Calculated properties

compound, space group, system, functional, V/N [A^3/atom], experiment
Y4CNS2, P2/m, -0.8% biaxial strain in the (001) plane, HSE03, 18, -
HgS, #160, -, PET-OMAD-S (machine-learned potential), 25, HgS (F-43m): volume = 25.05 Å³/atom (diffraction)